1. monoclinic La3Pd5Ni2As4 (C2/m): PBE heat of formation -0.86 eV atom⁻¹
2. Bi2RuFeO6 (P4/mmm): HSE06 net spin moment 0.63 μ_B/atom
3. rhombohedral bismuth ferrite (R3c), at a pressure of 15 GPa: PBE0 calculated bandgap 3.77 eV
4. monoclinic YLuSi2O7 (C2), ε_[001] = -1.6%, uniaxial: HSE06@PBE calculated smallest valence-to-conduction band gap at the same k-point 6.580 eV
5. rhombohedral InSbSe3 (R3m), under biaxial strain of -0.75% in the (0001) plane: mBJ calculated bandgap 0.89 eV; vs expt.: unstrained InSbSe3 (Pnma): band gap 0.92 eV (optical measurement)
6. cubic Cs2CuScI6 (Fm-3m): PET-MAD-S 1.6 (machine-learned potential) (remark: doubtful: the cell is unstable against strain in DFT) elastic constant C11 20.32 GPa, elastic constant C12 23.90 GPa, elastic constant C44 13.91 GPa
7. monoclinic Mg4HfSiO8 (C2/m), at a pressure of 16 GPa: r2SCAN distance from Si to its farthest first-shell neighbor 1.841 Å, volumetric change -7.944 %
8. tetragonal LaYSc2O6 (P4/mmm): MACE-MPA-0 (machine-learned potential) volume per atom 13.2 Å^3/atom
9. tetragonal barium iron tantalate (Ba2FeTaO6) (P4/mmm), ferromagnetic configuration: PBEsol (remark: doubtful: it includes the strain energy of another functional's geometry) heat of formation -2.65 eV atom⁻¹
10. orthorhombic LuIn2N3 (Immm): PBE volume per atom 13.3 Å^3/atom
11. orthorhombic ZrNiGe2 (Pmn21), under biaxial strain of +2% in the (010) plane: PBEsol distance from Zr to its farthest first-shell neighbor 3.095 Å, strain perpendicular to the (010) plane -2.082 %
12. orthorhombic Ba6MnBi5 (Pmmn): PBE volume per atom 42.4 Å^3/atom